Formula; Symmetry; Case; Functional; Remark; Result; experiment
Li60AgNb11O58(O2); Pm; -; DFT-r2SCAN; -; heat of formation -2.36 eV atom⁻¹; -
orthorhombic SiSe2; Ibam; -; DFT-HSE06; -; "theoretical smallest direct gap 2.85 eV; theoretical energy gap including spin-orbit interaction 2.64 eV"; SiSe2 (phase not stated): band gap 2.4 eV
CaSiS3; C2/c; bromine-on-sulfur substitution; the study of a defect in HSE06 (with r2SCAN+rVV10's lattice and size correction); -; "Br donor level below the conduction band minimum (HSE06) 1.16 eV; defect acceptor charge transition level (CTL) relative to E_V from the HSE06 hybrid functional 2.50 eV; deepest defect energy level above the VBM or below the CBM, whichever is closer (DFT-HSE06) 1.16 eV"; -
Mg2SiO4; Fd-3m; -; HSEsol; -; heat of formation -2.96 eV atom⁻¹; formation enthalpy -2133.2 kJ/mol (γ (spinel), 298 K, assessed from calorimetry and phase equilibria)
base-centered orthorhombic (BCO) TiNi; -; (110) face, no spin; DFT-r2SCAN; -; surface formation energy 2.31 J m-2; -
LuBiS3; P213; -; DFT-HSE06; -; theoretical bandgap energy 2.74 eV; -
Li3Ga2O3(BO3); Cmc21; -; r2SCAN+rVV10; -; volume per atom 10.0 Å3/atom; -
GdSnI8O23F; P1; -; r2SCAN+rVV10; -; volume per atom 16.2 Å3/atom; -
TaRh2B2; P3121; -; DFT-r2SCAN; -; theoretical bandgap energy 0.00 eV; -
CsNi2As2; I4/mmm; -; r2SCAN+rVV10; -; heat of formation -0.46 eV atom⁻¹; -
AgGa7Se8; P-3m1; -; r2SCAN+rVV10; -; magnetic moment 0.00 μB per atom; -
B3AsO6; C2/c; -; DFT-r2SCAN; -; heat of formation -2.20 eV atom⁻¹; -
Zr3WReOsSi3; Pm; -; DFT-r2SCAN; -; heat of formation -0.78 eV atom⁻¹; -
CdRh2S4; Fd-3m; -; r2SCAN+rVV10; -; volume per atom 18.8 Å3/atom; -
β-InGaO3; -; -; DFT-PBEsol; -; K_0 143 GPa; -
MoSi2O7; Cc; -; DFT-r2SCAN; -; "shear modulus μ 26 GPa; Young's modulus of elasticity 54 GPa"; -
CsSn7Se12S2; P-3; -; r2SCAN+rVV10; -; magnetic moment 0.00 μB per atom; -
Bi4In2S9; P-3c1; -; DFT-HSE06; -; theoretical smallest direct gap 1.26 eV; -
LuSiO2N; C2/c; (10-1) surface; DFT-r2SCAN; -; E_vac − E_VBM 6.60 eV; -
AcGaThN2; P21/m; -; DFT-r2SCAN; -; volume per atom 18.8 Å3/atom; -
In23CmAs8Se24; Cm; -; DFT-HSE06; -; theoretical bandgap energy 0.95 eV; -
Bi2MoO6; P-421m; -; r2SCAN+rVV10; -; volume per atom 14.9 Å3/atom; Bi2MoO6 (Pca21): volume 13.59 Å³/atom (diffraction)
LiCa2Mg12Ni4AlO20; Cm; -; r2SCAN+U+rVV10; -; theoretical bandgap energy 3.58 eV; -
Ge3I4Br2; P21/c; -; r2SCAN+D4; -; "theoretical density 4.62 g cm⁻³; ΔE vs. competing phases 12 meV atom⁻¹"; -
Ba3(CN2)2Te; Pnnm; -; DFT-HSE06; -; magnetic moment 0.00 μB per atom; -
hexagonal MgB2; -; (10-13) face; DFT-r2SCAN; -; vacuum work function 4.42 eV; -
pyrochlore Sc2Si2O7; -; -; DFT-r2SCAN; -; heat of formation -3.37 eV atom⁻¹; -
TlTc2O8; P-1; -; G0W0@r2SCAN, before the exciton; -; one-shot GW bandgap before subtracting the exciton binding energy 3.83 eV; -
V6RhAl; Pm-3; -; DFT-r2SCAN; -; heat of formation -0.29 eV atom⁻¹; -
NaAlSe2; I-42d; (101) face, another cut; DFT-r2SCAN; perhaps lowered by a distortion; surface formation energy 0.49 J m-2; -
Cs3Na2Ti8O18; Pm; -; DFT-r2SCAN; the magnetic order is undecided; "largest atomic magnetic moment 0.26 μB; magnetic polarization J 0.00 T; magnitude of the spin polarisation of the Fermi-level density of states 4 %; magnetic energy difference ΔE = E_other − E_FM (lowest-energy other order) -1.8 meV per magnetic atom"; -
YZnAsO; R-3m; -; DFT-r2SCAN; -; "shear modulus μ 54 GPa; Young's modulus of elasticity 138 GPa"; -